Sc2AlF9 (space group P-3m1), -2.4% biaxial strain in the (0001) plane | hybrid DFT (HSE06) | calculated lowest direct band-gap energy E_dir 9.069 eV | elastic strain energy 6.981 meV/atom | half-trace of the in-plane stress tensor (compression negative) -2.917 GPa
AlInBP3 (space group Cm), lattice parameters set to InAlBAs3 values | hybrid DFT (HSE06) | calculated lowest direct band-gap energy E_dir 1.600 eV
In2SeCl4 (space group I4/mmm) | hybrid DFT (HSE06) | calculated lowest direct band-gap energy E_dir 2.729 eV
La2LuAlO6 (space group R-3) | DFT-PBEsol | calculated lowest direct band-gap energy E_dir 4.162 eV
Sr2ScTaO6 (space group R-3) | DFT (r2SCAN) | calculated lowest direct band-gap energy E_dir 4.146 eV
AlGa4BN6 (space group R3) | hybrid DFT (HSE06) | calculated lowest direct band-gap energy E_dir 4.073 eV
chalcopyrite MgSiN2 (space group I-42d), +3% (001) biaxial strain, out-of-plane dimension fixed | hybrid DFT (HSE06) | calculated lowest direct band-gap energy E_dir 4.926 eV; vs measured: MgSiN2 (Pna21): smallest direct gap = 6.35 eV (film, optical transmittance)
Ba2PdO4 (space group Cmmm) | hybrid DFT (HSE06) | calculated lowest direct band-gap energy E_dir 1.914 eV
Al2CaP2 (space group R-3m), lattice parameters set to CaAl2As2 values | WC | calculated lowest direct band-gap energy E_dir 1.049 eV
wurtzite AlP, at 3 gigapascals | r²SCAN0 | calculated lowest direct band-gap energy E_dir 4.357 eV; vs measured: AlP (zincblende, F-43m) at ambient pressure: smallest direct gap = 3.62 eV (298 K)
GaKMg2S4 (space group I-42m) | r²SCAN+rVV10+SOC | calculated lowest direct band-gap energy E_dir 3.272 eV
CdB2PbO6 (space group R-3), -1.2% biaxial strain in the (10-10) plane | M06-SX | calculated lowest direct band-gap energy E_dir 3.982 eV
Au2CsPSe4 (space group I222), at 1.5 gigapascals | GW (G0W0 from r²SCAN) | calculated lowest direct band-gap energy E_dir 2.438 eV
Ga2In3N5 (space group I-4m2) | r²SCANh | calculated lowest direct band-gap energy E_dir 1.048 eV
21R-SiC (space group R3m), +3.6% uniaxial strain along [1-100], other dimensions held | DSH | calculated lowest direct band-gap energy E_dir 4.078 eV; vs measured: unstrained SiC (cubic, F-43m): smallest direct gap = 6.0 eV (300 K)
CaMgAsBr (space group P4/nmm) | TASK | calculated lowest direct band-gap energy E_dir 2.869 eV